Computed values

GLLB-SC predicts that cubic ScLiAg₂Cl₆ (Fm3̄m) (external pressure of 6 GPa) has a computed smallest direct gap of 3.137 eV.
GW (G₀W₀@PBE) predicts that trigonal CdF₂ (P3₁21) has a computed smallest direct gap of 4.343 eV. In experiments on CdF2 (Fm-3m), the smallest direct gap is 8.4 eV.
PBE0@PBE predicts that LiOH (P21/m) has a computed smallest direct gap of 7.327 eV.
GW (G₀W₀@PBEsol) predicts that monoclinic SnZrHfGeO₈ (Pm) (uniaxially strained by -1% along [001]) has a computed smallest direct gap of 3.838 eV.